Computed values

Ta4Pd in I4/mmm / EAM (force field) / elastic stiffness c44 82.92 GPa / Hill-averaged Poisson ratio 0.356 / v_L (polycrystal) 4.173 km/s / aggregate shear-wave velocity V_S 1.974 km/s / elastic-constant Debye temperature T_D 252.9 K
Zn6HgSe3Te4 in R3m, on the lattice of Cd6HgSe3Te4 / r2SCAN meta-GGA / mean nearest-neighbor separation 2.713 Å / average Zn-site bond length (4 nearest neighbors) 2.748 Å
Ti3Pt3Ge2C in #119 / r2SCAN meta-GGA / mean atomic volume 16.5 A^3/atom
Cu2In4SbAsTe4 in #21 / DFT (PBEsol) / bulk modulus B 50 GPa
intermetallic Ta2PtPd in #65, biaxial ε_∥ = +0.5%, (001) plane / HSE06 hybrid DFT / calculated energy gap 0.00 eV
Ag2InAlTe2Se2 in #1 / r2SCAN meta-GGA / hole effective mass (harmonic mean over directions) 0.284 m_e
LaNiBi in F-43m, +2.4% shear strain between [001] and [110] / r2SCAN meta-GGA / calculated energy gap 0.47 eV
intermetallic Sc2Ru3Ir in #166 / optB86b-vdW (remark: doubtful: it includes the strain energy of another functional's geometry) / formation energy -0.46 eV atom⁻¹
intermetallic TaRuZnNi in #47 / SCAN (remark: doubtful: it includes the strain energy of another functional's geometry) / formation energy -0.25 eV atom⁻¹
intermetallic HfTiNb8 in #65, biaxially strained by +4.5% in the (010) plane, cell otherwise fixed / DFT (PBEsol) / electronic DOS in a window of about ±0.2 eV centered on the Fermi energy 1.638 states/eV per atom / ΔE vs. the undeformed cell 66.68 meV atom⁻¹ / average in-plane stress (tensile positive) 12.14 GPa
BaSr2H3O3Br3 in #146 / r2SCAN+D4 / formation energy -2.28 eV atom⁻¹
rhodium gallium germanide (Rh2GaGe) in #225 / DFT (PBEsol) / formation energy -0.52 eV atom⁻¹
Cu2CdGeS2Te2 in #42 / HSE06 hybrid DFT / calculated energy gap 0.83 eV
sodium iridium sulfide (NaIrS2) in #166 / DFT (PBEsol) / lowest zone-center optical phonon frequency (negative if imaginary) 118.0 1/cm
Ti4Zn in I4/mmm / DFT (PBEsol) / formation energy -0.08 eV atom⁻¹
intermetallic Ta2Mo in #164 / SevenNet-l3i5 (machine-learned potential) (remark: without LO-TO splitting) / highest optical phonon frequency at Γ 207 1/cm
Hg2Mg2Se3Te in #115, biaxial ε_∥ = -1.6%, (100) plane / HSE06 hybrid DFT / mean atomic volume 28.7 A^3/atom
MoO3 in Cc / HSE06 hybrid DFT (remark: doubtful) / lowest zone-center optical phonon frequency (negative if imaginary) 18.67 1/cm
intermetallic AuZn5 in #189 / vdW-DF-C09 / lowest zone-center optical phonon frequency (negative if imaginary) 118.0 1/cm
vanadium hafnium tantalum carbide (VHfTaC3) in #164 / r2SCAN+SOC / formation energy -0.79 eV atom⁻¹
lithium lanthanum aluminum oxide (Li2LaAlO4) in #121 / PET-OMAD-S (machine-learned potential) / lowest zone-center optical phonon frequency (negative if imaginary) -128.4 1/cm
MgInAlTe4 in I-4 / DFT (PBEsol) / mean atomic volume 32.9 A^3/atom
yttrium indium oxide in #62, biaxial ε_∥ = -0.8%, (010) plane / r2SCAN meta-GGA (remark: without LO-TO splitting) / highest optical phonon frequency at Γ 645 1/cm [expt.: unstrained YInO3 (P63cm): highest zone-centre phonon 611 cm⁻¹ (powder, 295 K, Raman)]
yttrium zinc phosphide (YZn3P3) in #194 / AM05 / calculated energy gap 0.27 eV